Within r2SCAN+rVV10, Bi3Ca2 (#71) is found to have a field gradient Vzz (Ca) of 1.08 ×10²¹ V/m², a field gradient's asymmetry (Ca) of 0.18, a quadrupole coupling size (Ca) of 1.06 MHz and a highest NQR line (Ca) of 0.227 MHz.

Hf3PbO8 (#3) was studied in r2SCAN meta-GGA, where its electron density of states mass equals 1.6 m_e, its effective density of conduction states at 300 K equals 5.3e+19 per cm³, its distance to the next conduction band equals 2.72 eV, its hole mass equals 4.2 m_e, its hole density of states mass equals 8.2 m_e and its effective density of valence states at 300 K equals 5.9e+20 per cm³.

Within r2SCAN meta-GGA, AuPd4Nb (#12) is found to have a states at Fermi level with spin-orbit coupling of 0.78 per eV per atom.

Within r2SCAN+U, TaMnO4 (#2) is found to have a mean electron effective mass of 2.50 m_e.

GaInIrCa (#12) was studied in r2SCAN meta-GGA, where its colour CIELAB (L*) equals 75, its colour CIELAB (a*) equals 0.00, its colour CIELAB (b*) equals 2 and its colour CIELAB (C*) equals 2.

Within r2SCAN meta-GGA, CuNiSb4 (#14) is found to have a colour CIELAB (L*) of 86, a colour CIELAB (a*) of 0.00, a colour CIELAB (b*) of 0.00 and a colour CIELAB (C*) of 0.00.

Ta5HfC6 (#12) was studied in r2SCAN meta-GGA, where its colour CIELAB (L*) equals 76, its colour CIELAB (a*) equals 7, its colour CIELAB (b*) equals 28 and its colour CIELAB (C*) equals 29.

Within r2SCAN meta-GGA, Al3AgSr2 (#8) is found to have a volume of 25.3 Å³/atom.

Within r2SCAN meta-GGA, ScSrAsO (#26) (remark: elastically unstable) is found to have an elastic constant (C44) of 22.9 GPa, an elastic constant (C55) of 21.4 GPa and an elastic constant (C66) of -3.7 GPa.

Within r2SCAN meta-GGA, Ru3LaB2 (#191) is found to have a reflectance (450 nm) of 44 %, a reflectance (550 nm) of 42 %, a reflectance (633 nm) of 53 % and a reflectance (650 nm) of 56 %.

As measured, Cs3GeTe3 (C2/c) has a volume of 43.44 Å³/atom (diffraction). Cs3GeTe3 (#15) was studied in r2SCAN+rVV10, where its volume equals 43.5 Å³/atom.

Within r2SCAN meta-GGA, Sn2Zn4Sr3 (#12) is found to have a wavelength (dip in reflectance) of 410 nm and a reflectance (dip in reflectance) of 35 %.